Relaxed structures from a DFT study of Ru on Sn's site in SnO (P4/nmm)

They can include metastable forms and reference structures, such as a clean host or a free molecule. Learned potentials proposed many of the starting structures, and made any amorphous part.

A periodic cell (O24RuSn23, atomic moments summing to 1.9 μB), relaxed in r2SCAN+rVV10 with forces of up to 0.12 eV/Å left:
48
Lattice="7.5891 -3.7946 4.7668 3.7946 7.5891 -4.7668 -3.7946 7.5891 4.7668" pbc="T T T"
Sn 2.861 6.669 -1.157
Sn 6.632 6.654 -1.165
Sn 2.859 10.41 -1.163
Sn 2.873 2.873 -1.131
O 2.883 0.954 0.032
O 8.528 2.835 0.04
O 0.948 2.886 0.027
O 4.75 2.858 0.027
O 10.389 4.74 0.022
O 2.854 4.766 0.001
O 6.644 4.752 0.006
O 0.954 6.654 0
O 4.75 6.651 0.002
O 8.524 6.662 0.018
O 2.853 8.539 0.019
O 0.954 10.429 0.001
O 4.748 10.417 -0.007
O 2.866 12.309 0.008
O 0.951 14.185 0.032
Ru 0.944 0.949 0.645
Sn 4.751 0.956 1.197
Sn 0.958 4.77 1.167
Sn 4.753 4.766 1.161
Sn 8.519 4.755 1.188
Sn 0.944 8.54 1.161
Sn 4.754 8.543 1.168
Sn 0.967 12.306 1.177
Sn 6.608 -0.919 3.637
Sn 2.823 2.823 3.569
Sn 6.646 2.857 3.61
Sn -0.917 6.616 3.642
Sn 6.638 6.636 3.627
Sn 2.837 6.654 3.62
Sn 2.846 10.432 3.642
Sn 6.605 10.393 3.645
O 4.731 2.848 4.73
O 2.834 4.733 4.721
O 2.842 0.951 4.759
O 6.646 0.976 4.778
O 6.633 4.744 4.775
O 0.96 6.644 4.801
O 4.731 6.641 4.773
O 2.841 8.542 4.801
O 6.64 8.514 4.799
Sn 4.73 0.979 5.916
Sn 0.975 4.719 5.916
Sn 4.719 4.727 5.904
Sn 4.736 8.521 5.946

A periodic cell (O24RuSn23, charge +2), relaxed in r2SCAN+rVV10 with forces of up to 0.31 eV/Å left:
48
Lattice="7.5891 -3.7946 4.7668 3.7946 7.5891 -4.7668 -3.7946 7.5891 4.7668" pbc="T T T"
Sn 2.874 6.677 -1.18
Sn 6.612 6.653 -1.177
Sn 2.867 10.396 -1.18
Sn 2.876 2.835 -1.092
O 4.741 2.846 0.037
O 8.52 2.841 0.009
O 6.631 4.738 0.001
O 2.84 4.755 -0.025
O 4.738 6.64 -0.005
O 0.952 6.666 -0.04
O 8.503 6.655 0
O 2.861 8.533 -0.001
O 0.957 10.414 -0.016
O 0.939 2.788 0.103
O 10.407 4.753 0.125
O 0.956 14.284 0.08
O 2.848 0.945 0.17
Ru 0.937 0.946 0.815
Sn 0.955 4.809 1.131
Sn 0.946 8.536 1.134
Sn 0.968 12.286 1.136
Sn 4.797 0.96 1.212
Sn 8.486 4.746 1.179
Sn 4.74 4.762 1.154
Sn 4.759 8.547 1.152
Sn 2.82 2.835 3.563
Sn 6.633 2.855 3.588
Sn 2.841 6.649 3.627
Sn 6.64 6.622 3.603
Sn 2.83 10.429 3.63
Sn 6.593 -0.956 3.665
Sn -0.903 6.653 3.676
Sn 6.606 10.431 3.65
O 2.841 0.95 4.733
O 6.67 0.967 4.749
O 0.941 2.847 4.748
O 4.736 2.844 4.72
O -0.947 4.73 4.736
O 2.841 4.742 4.737
O 6.641 4.728 4.746
O 0.962 6.658 4.811
O 4.749 6.656 4.758
O 2.854 8.541 4.797
O 6.674 8.524 4.752
Sn 4.731 0.977 5.891
Sn 0.965 4.726 5.908
Sn 4.738 4.731 5.898
Sn 4.767 8.533 5.914

A periodic cell (O24RuSn23, charge +2, atomic moments summing to 2 μB), relaxed in r2SCAN+rVV10 with forces of up to 0.20 eV/Å left:
48
Lattice="7.5891 -3.7946 4.7668 3.7946 7.5891 -4.7668 -3.7946 7.5891 4.7668" pbc="T T T"
Sn 6.633 6.645 -1.167
Sn 2.855 6.669 -1.157
Sn 2.849 10.396 -1.166
Sn 2.904 2.903 -1.134
O 8.528 2.832 0.02
O 0.939 2.877 0.047
O 6.649 4.733 0.007
O 10.399 4.74 0.048
O 2.847 4.765 0.006
O 4.749 6.644 -0.004
O 8.524 6.646 0.027
O 0.943 6.66 -0.006
O 2.857 8.528 0.019
O 0.954 10.413 0.009
O 4.738 10.42 -0.019
O 2.848 12.312 -0.013
O 2.864 0.96 0.081
O 4.738 2.852 0.05
O 0.948 14.215 0.051
Ru 0.936 0.953 0.51
Sn 4.76 8.539 1.144
Sn 4.772 0.961 1.219
Sn 8.499 4.743 1.193
Sn 0.956 4.797 1.174
Sn 4.758 4.774 1.167
Sn 0.957 8.535 1.152
Sn 0.971 12.285 1.177
Sn 6.569 -0.88 3.619
Sn 2.837 2.839 3.578
Sn 6.634 2.864 3.623
Sn -0.879 6.597 3.629
Sn 6.64 6.618 3.63
Sn 2.841 6.655 3.641
Sn 6.573 10.367 3.607
Sn 2.831 10.422 3.651
O 2.853 0.953 4.749
O 2.838 4.745 4.742
O 6.653 0.978 4.78
O 4.737 2.853 4.75
O 6.644 4.737 4.779
O 0.948 6.655 4.816
O 4.741 6.653 4.774
O 2.843 8.541 4.818
O 6.668 8.515 4.779
Sn 4.723 0.971 5.921
Sn 0.963 4.711 5.917
Sn 4.73 4.736 5.914
Sn 4.755 8.53 5.934

A periodic cell (O24RuSn23, charge -2), relaxed in r2SCAN+rVV10 with forces of up to 0.40 eV/Å left:
48
Lattice="7.5891 -3.7946 4.7668 3.7946 7.5891 -4.7668 -3.7946 7.5891 4.7668" pbc="T T T"
Sn 2.754 6.746 -1.161
Sn 6.47 6.992 -1.169
Sn 2.834 2.748 -1.133
Sn 2.831 10.47 -1.094
O 0.893 14.007 -0.272
O 6.536 5.057 -0.246
O 4.797 2.891 -0.101
O 2.868 4.82 -0.093
O 10.214 4.727 0.022
O 4.602 6.792 0.002
O 2.698 8.634 0.042
O 0.827 10.576 0.002
O 8.244 2.971 0.094
O 0.944 6.663 0.113
O 2.885 12.35 0.107
O 4.647 10.42 0.21
O 1.392 2.669 0.423
O 6.566 8.534 0.426
Sn 4.74 4.797 1.017
Sn 8.389 4.885 1.054
Sn 0.874 12.466 1.131
Sn 4.815 0.921 1.205
Sn 1.118 4.626 1.248
Sn 0.854 8.585 1.169
Sn 4.589 8.546 1.345
Ru 2.312 1.24 1.732
Sn -0.98 6.537 3.536
Sn 2.804 10.47 3.49
Sn 6.725 2.713 3.618
Sn 2.846 6.566 3.553
Sn 6.756 -1.086 3.697
Sn 6.521 6.707 3.671
Sn 6.566 10.498 3.677
Sn 2.675 2.617 3.783
O 4.72 -0.759 4.538
O -0.764 8.357 4.476
O 2.891 8.526 4.451
O 4.799 2.622 4.674
O 2.882 4.482 4.707
O 6.604 4.742 4.721
O 6.893 0.777 4.823
O 1.098 6.529 4.763
O 6.387 8.616 4.85
O 4.619 6.531 4.859
Sn 4.735 4.608 5.875
Sn 4.52 8.581 5.91
Sn 4.844 0.872 5.957
Sn 0.95 4.776 5.979

A periodic cell (O24RuSn23, charge -4, atomic moments summing to 1.9 μB), relaxed in r2SCAN+rVV10 with forces of up to 0.12 eV/Å left:
48
Lattice="7.5891 -3.7946 4.7668 3.7946 7.5891 -4.7668 -3.7946 7.5891 4.7668" pbc="T T T"
Sn 3.151 10.161 -1.659
Sn 3.161 6.983 -1.641
Sn 6.461 6.839 -1.452
Sn 2.783 2.791 -1.03
O 4.726 6.647 -0.109
O 2.789 8.555 -0.134
O 0.904 2.822 0.049
O 6.62 4.702 -0.002
O 2.914 0.935 0.101
O 4.795 2.809 0.07
O 8.482 2.819 0.059
O 10.324 4.71 0.09
O 8.548 6.659 0.067
O 0.926 14.221 0.054
O 2.855 4.58 0.154
O 0.784 6.611 0.161
O 0.807 10.507 0.157
Sn 4.719 8.576 1.029
Sn 0.967 4.75 1.139
Sn 4.735 4.788 1.15
Sn 8.434 4.803 1.143
Sn 0.962 8.556 1.115
Sn 4.773 0.922 1.186
Sn 1.02 12.334 1.178
Ru 0.938 0.944 1.481
Sn 2.516 2.497 3.098
Sn 6.628 -1.035 3.703
Sn 6.652 2.816 3.67
Sn 2.877 6.597 3.655
Sn -0.994 6.662 3.725
Sn 6.688 6.715 3.663
Sn 2.836 10.438 3.659
Sn 6.669 10.489 3.723
O 0.94 2.879 4.626
O 2.844 0.956 4.68
O 6.665 4.795 4.693
O 6.642 0.869 4.767
O 0.99 6.65 4.787
O 4.805 6.689 4.771
O 2.856 8.501 4.804
O 4.92 2.844 4.884
O -0.919 4.899 4.927
O 2.9 4.866 4.861
O 6.618 8.622 4.851
Sn 4.721 0.972 5.915
Sn 0.994 4.703 5.896
Sn 4.75 4.7 5.909
Sn 4.752 8.534 5.996

A periodic cell (O24RuSn23, charge -3, atomic moments summing to 0.9 μB), relaxed in r2SCAN+rVV10 with forces of up to 0.34 eV/Å left:
48
Lattice="7.5891 -3.7946 4.7668 3.7946 7.5891 -4.7668 -3.7946 7.5891 4.7668" pbc="T T T"
Sn 2.833 2.763 -1.169
Sn 6.465 6.971 -1.184
Sn 2.788 6.72 -1.146
Sn 2.876 10.466 -1.107
O 6.556 5.003 -0.186
O 0.917 14.036 -0.222
O 4.809 2.901 -0.088
O 2.874 4.776 -0.06
O 10.224 4.726 0.016
O 2.733 8.627 0.024
O 0.852 10.557 -0.005
O 8.286 2.956 0.097
O 0.966 6.663 0.088
O 4.602 6.752 0.062
O 2.892 12.343 0.104
O 1.167 2.708 0.173
O 4.667 10.43 0.207
O 6.573 8.542 0.434
Sn 4.749 4.767 1.067
Sn 8.404 4.892 1.059
Sn 0.914 12.454 1.15
Sn 4.771 0.957 1.244
Sn 1.08 4.587 1.206
Sn 0.889 8.581 1.161
Sn 4.62 8.552 1.344
Ru 2.277 1.211 1.773
Sn 2.815 10.48 3.513
Sn 6.717 2.728 3.619
Sn -0.958 6.567 3.558
Sn 2.836 6.562 3.57
Sn 6.826 -1.082 3.706
Sn 6.542 6.701 3.679
Sn 6.593 10.498 3.691
Sn 2.711 2.635 3.757
O -0.719 8.423 4.438
O 2.928 8.521 4.446
O 4.716 -0.771 4.585
O 4.804 2.658 4.715
O 2.883 4.514 4.737
O 6.62 4.747 4.748
O 6.832 0.838 4.798
O 1.081 6.534 4.774
O 4.637 6.529 4.855
O 6.414 8.601 4.851
Sn 4.734 4.62 5.896
Sn 4.53 8.575 5.905
Sn 4.835 0.873 5.964
Sn 0.957 4.778 6

A periodic cell (O24RuSn23, charge -3, atomic moments summing to 2.7 μB), relaxed in r2SCAN+rVV10 with forces of up to 0.14 eV/Å left:
48
Lattice="7.5891 -3.7946 4.7668 3.7946 7.5891 -4.7668 -3.7946 7.5891 4.7668" pbc="T T T"
Sn 3.299 7.073 -1.615
Sn 2.925 10.398 -1.296
Sn 6.714 6.599 -1.186
Sn 2.775 2.848 -1.064
O 4.803 6.609 -0.06
O 2.848 8.525 -0.061
O 1.01 10.456 -0.086
O 2.876 1.007 0.042
O 0.854 2.898 -0.014
O 4.813 2.858 0.033
O 6.7 4.705 -0.01
O 10.35 4.704 0.038
O 0.97 14.139 0.013
O 8.542 2.762 0.064
O 0.755 6.641 0.123
O 8.519 6.619 0.083
O 2.838 4.58 0.193
Sn 0.94 4.779 1.139
Sn 0.955 8.525 1.104
Sn 4.766 8.516 1.116
Sn 1.058 12.297 1.12
Sn 4.706 0.961 1.181
Sn 4.701 4.743 1.174
Sn 8.527 4.716 1.183
Ru 0.771 1.176 1.441
Sn 2.418 2.412 3.162
Sn 2.803 6.626 3.642
Sn 6.658 6.691 3.592
Sn 2.857 10.389 3.647
Sn 6.614 -0.999 3.655
Sn 6.611 2.849 3.656
Sn -1 6.739 3.673
Sn 6.702 10.442 3.711
O 2.88 0.926 4.733
O 6.569 0.896 4.728
O 0.951 2.828 4.728
O -0.872 4.732 4.711
O 6.648 4.869 4.721
O 4.749 6.699 4.693
O 2.837 4.887 4.839
O 0.897 6.671 4.817
O 2.815 8.501 4.813
O 6.674 8.504 4.849
O 4.894 2.895 4.903
Sn 4.749 1.023 5.926
Sn 0.994 4.722 5.898
Sn 4.712 4.756 5.89
Sn 4.753 8.489 5.974

A periodic cell (O24RuSn23, charge -1, atomic moments summing to 1 μB), relaxed in r2SCAN+rVV10 with forces of up to 0.13 eV/Å left:
48
Lattice="7.5891 -3.7946 4.7668 3.7946 7.5891 -4.7668 -3.7946 7.5891 4.7668" pbc="T T T"
Sn 2.845 6.655 -1.195
Sn 6.641 6.665 -1.203
Sn 2.849 10.428 -1.201
Sn 2.882 2.854 -1.103
O 2.968 0.959 0.045
O 0.958 2.888 0.007
O 4.782 2.888 0.043
O 10.319 4.72 0.043
O 2.864 4.763 0.024
O 6.66 4.771 -0.008
O 0.952 6.643 0.019
O 4.747 6.659 -0.05
O 8.516 6.684 0.031
O 2.833 8.54 -0.031
O 0.956 10.456 0.005
O 0.947 14.178 -0.011
O 8.49 2.816 0.058
Ru 0.948 0.942 0.599
Sn 0.954 8.548 1.148
Sn 4.744 8.544 1.119
Sn 4.758 0.951 1.202
Sn 0.955 4.742 1.171
Sn 4.771 4.79 1.151
Sn 8.521 4.766 1.196
Sn 0.972 12.342 1.176
Sn 2.819 2.813 3.518
Sn 6.658 2.845 3.612
Sn 2.825 6.633 3.619
Sn 6.644 6.661 3.629
Sn 2.846 10.442 3.641
Sn 6.608 -0.962 3.653
Sn -0.906 6.646 3.662
Sn 6.583 10.414 3.661
O 2.839 0.963 4.732
O 0.944 2.823 4.719
O 4.744 2.849 4.712
O 2.84 4.711 4.721
O 6.642 0.96 4.777
O -0.92 4.734 4.785
O 6.651 4.759 4.763
O 0.982 6.616 4.82
O 4.724 6.633 4.76
O 2.825 8.529 4.764
O 6.618 8.527 4.825
Sn 4.727 0.99 5.912
Sn 0.977 4.702 5.917
Sn 4.722 4.719 5.889
Sn 4.71 8.511 5.952

A periodic cell (O24RuSn23, charge +1, atomic moments summing to 2.8 μB), relaxed in r2SCAN+rVV10 with forces of up to 0.20 eV/Å left:
48
Lattice="7.5891 -3.7946 4.7668 3.7946 7.5891 -4.7668 -3.7946 7.5891 4.7668" pbc="T T T"
Sn 6.617 6.649 -1.154
Sn 2.86 6.677 -1.155
Sn 2.85 10.397 -1.156
Sn 2.911 2.902 -1.139
O 4.744 2.849 0.047
O 8.529 2.839 0.033
O 0.949 2.872 0.044
O 6.634 4.748 0.016
O 10.4 4.742 0.044
O 2.846 4.765 0.002
O 0.953 6.656 -0.003
O 4.742 6.65 0.019
O 8.522 6.654 0.012
O 2.852 8.536 0.035
O 6.636 8.54 -0.001
O 0.953 10.421 0.013
O 4.742 10.423 -0.008
O 2.849 12.314 -0.002
O 0.947 14.214 0.048
O 2.871 0.952 0.059
Ru 0.942 0.951 0.498
Sn 4.771 0.951 1.205
Sn 0.958 4.794 1.17
Sn 4.748 4.769 1.181
Sn 8.498 4.754 1.196
Sn 0.946 8.536 1.17
Sn 4.753 8.545 1.169
Sn 0.965 12.289 1.178
Sn 6.57 -0.884 3.614
Sn 2.83 2.827 3.58
Sn 6.644 2.862 3.61
Sn -0.876 6.59 3.619
Sn 6.641 6.624 3.626
Sn 2.855 6.655 3.624
Sn 2.839 10.43 3.649
Sn 6.565 10.371 3.614
O 4.736 2.844 4.733
O 2.84 4.735 4.728
O 6.655 0.968 4.776
O 6.639 4.737 4.773
O 0.959 6.646 4.795
O 4.745 6.647 4.777
O 2.849 8.54 4.813
O 6.654 8.524 4.784
Sn 4.726 0.974 5.916
Sn 0.971 4.717 5.911
Sn 4.728 4.728 5.905
Sn 4.749 8.525 5.947

A periodic cell (O24RuSn23, charge -2), relaxed in r2SCAN+rVV10 with forces of up to 0.19 eV/Å left:
48
Lattice="7.5891 -3.7946 4.7668 3.7946 7.5891 -4.7668 -3.7946 7.5891 4.7668" pbc="T T T"
Sn 3.307 7.118 -1.774
Sn 2.778 10.523 -1.267
Sn 6.721 6.564 -1.23
Sn 2.82 2.846 -1.022
O 4.77 6.649 -0.183
O 2.835 8.56 -0.184
O 6.642 4.707 -0.004
O 0.966 10.502 0.026
O 0.866 2.818 0.116
O 4.791 2.82 0.052
O 8.51 2.806 0.085
O 2.811 4.594 0.143
O 8.489 6.608 0.088
O 2.859 0.97 0.201
O 10.381 4.71 0.232
O 0.751 6.607 0.155
O 0.997 14.216 0.189
Sn 4.741 8.541 0.989
Ru 0.939 0.955 1.052
Sn 4.675 4.8 1.122
Sn 0.981 8.492 1.083
Sn 0.94 4.779 1.163
Sn 1.015 12.294 1.232
Sn 4.791 0.951 1.252
Sn 8.437 4.74 1.255
Sn 2.378 2.388 2.97
Sn 6.664 6.707 3.627
Sn 6.592 -1.013 3.737
Sn 6.648 2.845 3.654
Sn 2.852 6.625 3.664
Sn -0.941 6.682 3.746
Sn 2.849 10.388 3.665
Sn 6.651 10.446 3.775
O 2.844 0.93 4.591
O 0.918 2.824 4.566
O 6.586 0.871 4.748
O 6.689 4.852 4.712
O 4.795 6.708 4.739
O 4.913 2.905 4.846
O -0.92 4.755 4.793
O 2.89 4.89 4.84
O 0.932 6.67 4.838
O 2.851 8.503 4.845
O 6.678 8.568 4.881
Sn 4.678 1.064 5.861
Sn 1.058 4.661 5.855
Sn 4.751 4.739 5.882
Sn 4.756 8.506 6.015

A periodic cell (O24RuSn23, charge -1, atomic moments summing to 0.9 μB), relaxed in r2SCAN+rVV10 with forces of up to 0.26 eV/Å left:
48
Lattice="7.5891 -3.7946 4.7668 3.7946 7.5891 -4.7668 -3.7946 7.5891 4.7668" pbc="T T T"
Sn 2.785 2.778 -1.139
Sn 2.754 6.745 -1.15
Sn 6.465 6.972 -1.148
Sn 2.825 10.447 -1.082
O 4.775 2.893 -0.15
O 6.547 5.001 -0.242
O 0.89 14.03 -0.244
O 2.854 4.841 -0.094
O 10.208 4.778 -0.027
O 4.628 6.779 0.016
O 0.837 10.545 -0.001
O 8.299 2.939 0.075
O 0.904 6.661 0.078
O 2.713 8.607 0.078
O 2.878 12.342 0.082
O 4.659 10.419 0.215
O 6.563 8.539 0.449
O 1.493 2.677 0.526
Sn 4.838 0.904 0.967
Sn 4.725 4.782 1.02
Sn 8.409 4.855 1.06
Sn 0.87 12.456 1.126
Sn 0.838 8.579 1.159
Sn 1.096 4.637 1.252
Sn 4.59 8.54 1.372
Ru 2.401 1.275 1.759
Sn -1.028 6.527 3.516
Sn 2.87 6.531 3.547
Sn 2.824 10.525 3.486
Sn 6.608 -1.048 3.627
Sn 6.689 2.718 3.634
Sn 6.535 6.7 3.654
Sn 6.582 10.515 3.667
Sn 2.709 2.631 3.847
O 4.673 -0.757 4.545
O -0.765 8.356 4.463
O 2.826 8.531 4.553
O 4.792 2.629 4.737
O 2.893 4.515 4.725
O 6.58 4.731 4.698
O 1.096 6.521 4.728
O 6.88 0.738 4.825
O 6.43 8.602 4.833
O 4.633 6.568 4.854
Sn 4.749 4.641 5.896
Sn 4.6 8.577 5.924
Sn 4.831 0.861 5.993
Sn 0.931 4.775 5.97

A periodic cell (O50RuSn49, atomic moments summing to 1.9 μB), relaxed in r2SCAN+rVV10:
100
Lattice="0 -11.3837 4.7668 -7.5891 3.7946 9.5336 -11.3837 3.7946 -4.7668" pbc="T T T"
Sn -12.329 -0.947 -1.156
Sn -12.319 2.861 -1.187
Sn -8.553 2.858 -1.183
Sn -8.537 -0.949 -1.15
O -10.434 -4.705 0.008
O -12.337 -2.835 0.012
O -8.533 -2.838 0.015
O -4.745 -2.85 0.013
O -10.435 -0.953 0.004
O -2.858 -0.959 0.025
O -6.643 -0.945 0.009
O -12.328 0.96 -0.023
O -8.544 0.958 -0.02
O -4.744 0.953 0.011
O -14.224 2.851 -0.029
O -10.437 2.851 -0.013
Ru -10.434 -6.645 0.614
Sn -14.226 0.962 1.133
Sn -10.437 0.956 1.138
Sn -6.655 0.965 1.142
Sn -14.229 4.738 1.139
Sn -6.637 -6.651 1.175
Sn -2.855 -2.86 1.172
Sn -10.436 -2.84 1.18
Sn -6.637 -2.838 1.167
Sn -2.855 0.953 1.178
Sn -4.743 -8.539 3.618
Sn -0.978 -8.512 3.622
Sn -12.32 -4.763 3.583
Sn -8.557 -4.761 3.584
Sn -4.745 -4.74 3.608
Sn -12.335 -0.955 3.6
Sn -8.542 -0.949 3.6
Sn -4.751 -0.946 3.607
Sn -16.13 2.836 3.621
Sn -12.33 2.841 3.616
Sn -8.542 2.844 3.61
O -6.649 -8.531 4.745
O -14.223 -4.756 4.744
O -6.652 -4.745 4.74
O -12.332 -2.86 4.746
O -8.547 -2.855 4.739
O -0.991 -10.438 4.777
O -2.855 -8.528 4.781
O -12.331 -6.644 4.76
O -8.545 -6.642 4.756
O -4.742 -6.633 4.762
O -10.439 -4.752 4.756
O -2.845 -4.736 4.761
O -4.748 -2.842 4.757
O -14.224 -0.955 4.763
O -10.438 -0.952 4.754
O -6.65 -0.947 4.76
O -16.124 0.944 4.775
O -12.33 0.94 4.761
O -8.541 0.945 4.761
O -4.749 0.946 4.761
O -14.226 2.837 4.769
O -10.435 2.837 4.768
O -6.641 2.841 4.755
O -16.122 4.724 4.783
O -12.327 4.731 4.78
O -18.025 6.592 4.774
Sn -10.436 -6.643 5.916
Sn -6.648 -6.637 5.899
Sn -2.855 -6.626 5.926
Sn -14.224 -2.861 5.904
Sn -10.437 -2.853 5.902
Sn -6.653 -2.853 5.897
Sn -14.222 0.939 5.919
Sn -10.435 0.938 5.915
Sn -6.645 0.949 5.915
Sn -18.023 4.732 5.949
Sn -14.221 4.724 5.934
Sn -4.743 -8.544 8.368
Sn -16.097 -4.783 8.386
Sn -12.328 -4.754 8.394
Sn -8.541 -4.747 8.386
Sn -4.741 -4.742 8.379
Sn -12.334 -0.955 8.395
Sn -8.54 -0.958 8.393
Sn -16.094 -0.922 8.391
Sn -12.336 2.845 8.398
Sn -8.572 2.81 8.394
O -8.539 -6.645 9.534
O -4.738 -6.647 9.52
O -14.22 -4.763 9.549
O -10.436 -4.75 9.545
O -6.639 -4.747 9.528
O -16.085 -2.855 9.537
O -12.336 -2.855 9.546
O -8.541 -2.852 9.543
O -10.44 -0.957 9.545
O -6.642 -0.956 9.55
O -14.221 -0.948 9.556
O -8.546 0.932 9.556
Sn -10.428 -6.652 10.693
Sn -6.634 -6.647 10.682
Sn -10.437 -2.854 10.696
Sn -6.641 -2.858 10.693

A periodic cell (O50RuSn49, charge +1, atomic moments summing to 2.8 μB), relaxed in r2SCAN+rVV10 with forces of up to 0.12 eV/Å left:
100
Lattice="0 -11.3837 4.7668 -7.5891 3.7946 9.5336 -11.3837 3.7946 -4.7668" pbc="T T T"
Sn -12.326 2.866 -1.162
Sn -8.555 2.863 -1.163
Sn -12.33 -0.929 -1.148
Sn -8.542 -0.934 -1.143
O -10.434 -4.725 0.02
O -12.33 -2.837 0.003
O -8.541 -2.84 0.011
O -4.745 -2.849 0.022
O -2.856 -0.953 0.015
O -10.437 -0.947 0.017
O -6.653 -0.948 0.015
O -12.332 0.965 -0.01
O -8.547 0.963 -0.009
O -4.75 0.954 0.012
O -14.227 2.855 -0.009
O -10.44 2.858 0.001
Ru -10.435 -6.646 0.444
Sn -14.23 0.959 1.144
Sn -6.659 0.965 1.149
Sn -14.232 4.744 1.144
Sn -6.616 -6.648 1.187
Sn -2.855 -2.86 1.178
Sn -10.438 -2.82 1.187
Sn -6.636 -2.834 1.173
Sn -10.44 0.967 1.151
Sn -2.877 0.952 1.18
Sn -4.758 -8.537 3.621
Sn -1.015 -8.473 3.598
Sn -12.318 -4.763 3.599
Sn -8.554 -4.759 3.606
Sn -4.743 -4.743 3.618
Sn -12.33 -0.957 3.609
Sn -8.543 -0.955 3.61
Sn -4.744 -0.948 3.615
Sn -16.126 2.824 3.621
Sn -12.339 2.841 3.621
Sn -8.539 2.843 3.607
O -14.221 -4.753 4.748
O -6.647 -4.746 4.749
O -6.636 2.838 4.748
O -0.97 -10.439 4.788
O -6.652 -8.529 4.755
O -2.852 -8.536 4.773
O -12.335 -6.64 4.78
O -8.546 -6.64 4.776
O -4.737 -6.638 4.77
O -10.439 -4.753 4.774
O -2.841 -4.742 4.767
O -12.328 -2.861 4.752
O -8.546 -2.857 4.754
O -4.744 -2.845 4.758
O -14.22 -0.956 4.761
O -10.438 -0.951 4.767
O -6.646 -0.951 4.756
O -16.122 0.937 4.773
O -12.334 0.939 4.77
O -8.541 0.943 4.758
O -4.745 0.946 4.762
O -14.232 2.837 4.784
O -10.439 2.836 4.759
O -16.125 4.729 4.781
O -12.336 4.733 4.782
O -18.023 6.613 4.789
Sn -10.438 -6.639 5.935
Sn -6.646 -6.636 5.911
Sn -2.856 -6.626 5.934
Sn -14.222 -2.859 5.898
Sn -10.436 -2.854 5.918
Sn -6.648 -2.853 5.905
Sn -14.225 0.934 5.916
Sn -10.434 0.942 5.907
Sn -6.643 0.945 5.902
Sn -14.218 4.724 5.944
Sn -18.019 4.711 5.956
Sn -4.74 -8.544 8.37
Sn -16.054 -4.82 8.369
Sn -12.317 -4.752 8.397
Sn -8.539 -4.754 8.385
Sn -4.738 -4.748 8.374
Sn -12.318 -0.954 8.403
Sn -8.536 -0.97 8.395
Sn -16.054 -0.885 8.369
Sn -12.351 2.843 8.402
Sn -8.609 2.767 8.372
O -8.54 -6.65 9.532
O -4.734 -6.649 9.514
O -10.433 -4.753 9.548
O -6.636 -4.749 9.522
O -8.537 -2.857 9.544
O -14.222 -4.751 9.551
O -16.105 -2.852 9.556
O -12.327 -2.853 9.56
O -14.223 -0.953 9.553
O -10.431 -0.956 9.559
O -6.637 -0.96 9.556
O -8.535 0.935 9.555
Sn -10.431 -6.657 10.681
Sn -6.631 -6.651 10.671
Sn -10.427 -2.859 10.694
Sn -6.637 -2.866 10.686

A periodic cell (O24RuSn23, charge +1, net moment 3 μB), relaxed in HSE06 with forces of up to 0.10 eV/Å left:
48
Lattice="7.5891 -3.7946 4.7668 3.7946 7.5891 -4.7668 -3.7946 7.5891 4.7668" pbc="T T T"
Sn 2.918 2.916 -1.142
Sn 6.616 6.645 -1.126
Sn 2.857 6.674 -1.135
Sn 2.846 10.404 -1.134
O 2.852 0.953 0.036
O 4.743 2.848 0.033
O 8.536 2.843 0.031
O 0.954 2.858 0.032
O 6.637 4.749 0.027
O 10.426 4.745 0.036
O 2.847 4.764 -0.002
O 4.74 6.65 0.032
O 0.955 6.653 0.003
O 8.526 6.65 0.013
O 2.849 8.538 0.038
O 6.635 8.537 0.017
O 0.951 10.426 0.018
O 4.738 10.427 0.007
O 2.845 12.317 0
O 0.949 14.226 0.041
Ru 0.949 0.953 0.434
Sn 4.767 0.954 1.178
Sn 0.957 4.783 1.154
Sn 4.746 4.764 1.172
Sn 8.511 4.751 1.186
Sn 0.946 8.537 1.161
Sn 4.747 8.546 1.163
Sn 0.96 12.302 1.165
Sn 6.565 -0.879 3.621
Sn 2.83 2.828 3.615
Sn 6.641 2.863 3.626
Sn -0.876 6.575 3.622
Sn 2.859 6.649 3.641
Sn 6.638 6.622 3.641
Sn 6.565 10.362 3.623
Sn 2.845 10.434 3.658
O 4.735 2.841 4.744
O 2.84 4.732 4.741
O 6.654 0.963 4.772
O 6.637 4.737 4.776
O 0.953 6.646 4.785
O 4.745 6.646 4.784
O 2.849 8.542 4.808
O 6.651 8.527 4.781
Sn 4.729 0.971 5.908
Sn 0.967 4.723 5.903
Sn 4.731 4.729 5.899
Sn 4.745 8.527 5.934

A periodic cell (O24RuSn23, net moment 2 μB), relaxed in HSE06 with forces of up to 0.17 eV/Å left:
48
Lattice="7.5891 -3.7946 4.7668 3.7946 7.5891 -4.7668 -3.7946 7.5891 4.7668" pbc="T T T"
Sn 2.869 2.868 -1.116
Sn 2.856 6.666 -1.147
Sn 6.636 6.654 -1.136
Sn 2.854 10.415 -1.14
O 2.897 0.954 0.024
O 8.526 2.827 0.043
O 0.953 2.899 0.019
O 4.753 2.86 0.024
O 10.385 4.742 0.021
O 2.859 4.769 -0.002
O 6.649 4.751 0.007
O 0.956 6.654 -0.001
O 4.748 6.65 0.006
O 8.528 6.664 0.02
O 2.85 8.539 0.018
O 0.952 10.434 0.004
O 4.749 10.422 -0.001
O 0.954 14.181 0.02
Ru 0.951 0.953 0.56
Sn 0.956 4.765 1.148
Sn 4.755 4.762 1.149
Sn 0.943 8.542 1.147
Sn 4.75 0.955 1.178
Sn 8.532 4.752 1.169
Sn 4.751 8.544 1.154
Sn 0.963 12.321 1.155
Sn 2.825 2.821 3.586
Sn 6.642 2.85 3.628
Sn 2.834 6.645 3.636
Sn 6.632 6.64 3.649
Sn 6.617 -0.927 3.651
Sn -0.922 6.622 3.651
Sn 2.849 10.427 3.655
Sn 6.61 10.408 3.666
O 4.725 2.848 4.738
O 2.836 4.723 4.729
O 2.843 0.955 4.771
O 6.641 0.97 4.779
O -0.925 4.723 4.773
O 6.63 4.742 4.775
O 0.958 6.638 4.798
O 4.725 6.635 4.78
O 2.841 8.535 4.797
O 6.629 8.521 4.8
Sn 4.734 0.977 5.909
Sn 0.973 4.726 5.91
Sn 4.722 4.728 5.907
Sn 4.73 8.517 5.943
